First-principles data

| formula | space group | system | theory | remark | result | experiment |
|---|---|---|---|---|---|---|
| OsRuAl4 | C2/m, #12 | - | PET-MAD-S 1.6+D3(BJ) (machine-learned potential) | - | compression modulus 170 GPa | - |
| Y2AlSnSi2 (010) | C2/m, #12 | 8.3 Å film | DFT (PBEsol) | - | electronic DOS in a window of about ±0.2 eV centered on the Fermi energy 0.441 states/eV per atom | - |
| WMoSSe3 | P3m1, #156 | neutral S vacancy defect, 24-atom cell | rVV10 | - | avg. 1NN radial relaxation around the defect (+ outward, − inward) -0.019 Å; greatest distance moved by any host atom 0.057 Å | - |
| Y2ClF | R3m, #160 | - | PET-MAD-S 1.6 (machine-learned potential) | without LO-TO splitting | top zone-centre optical mode 267 cm^-1 | - |
| Na6AgAuO2 | Fm-3m, #225 | - | BLYP+D3(BJ) | - | hole effective mass (harmonic mean over directions) 0.438 m0; G_VRH 26.63 GPa; E_VRH 65.36 GPa; maximum phonon frequency at Γ (simulation cell) 436.1 cm^-1; Na3AuO–Na3AgO mixing energy (Pm-3m endmembers as reference) -0.166 meV per atom | - |
| WGeSi (100) | I4mm, #107 | 6.6 Å film | DFT (PBE) | - | average distance from each atom to its closest neighbor 2.594 Å; distance between the top and bottom atomic planes of the slab 5.218 Å; closest atom–atom distance 2.539 Å | - |
| CaAsP2 | C2/m, #12 | - | optB88-vdW | - | calculated band gap 0.00 eV | - |
| Fe2CoNi | I-4m2, #119 | - | MACE-MPA-0 (machine-learned potential) | - | volume 11.5 Å^3/atom | - |
| CaRh2O4 | Fd-3m, #227 | - | HSE06@PBE | - | calculated maximum gap around the Fermi energy 2.891 eV; calculated occupied-unoccupied gap 2.891 eV | - |
| Ta2WMoP4 | Cm, #8 | As incorporated on the P sublattice (next to 2 Mo and 4 Ta), 25% As | DFT (PBEsol) | - | electronic DOS in a window of about ±0.4 eV centered on the Fermi energy 0.416 states/eV per atom | - |
| L12 ScAl3 | Pm-3m | (111) surface, 9.4 Å film | PET-OMat-S (machine-learned potential) | - | E_surf 1.13 J m-2 | - |
| PtSSe | P21/m | - | PBE+D3(BJ) | - | E_form -0.41 eV atom⁻¹ | - |
| Mg2CdZnS4 | Pm, #6 | - | DFT (PBEsol) | - | average ε∞ 4.997; n∞ (orientational average) 2.235 | - |
| GaAl2N3 | Cmc2_1, #36 | neutral Al on the Ga site, 24-atom cell, from the pure elements | MACE-MPA-0 (machine-learned potential) | - | ΔEf -1.85 eV | - |
| LaNbO4 (001) | I4_1/a, #88 | 11.7 Å film | DFT (PBE) | - | calculated band gap 3.90 eV | LaNbO4 (C2/c): optical gap = 4.35 eV (from a fit that allows for excitons, at an unstated temperature, by diffuse reflectance, on a powder) |
| Cu5Au4Zn3 | P321, #150 | - | DFT (LDA) | - | electronic DOS in a window of about ±0.4 eV centered on the Fermi energy 0.274 states/eV per atom; Cu3Zn–Au3Zn mixing energy (P-6m2 endmembers as reference) 19.99 meV per atom | - |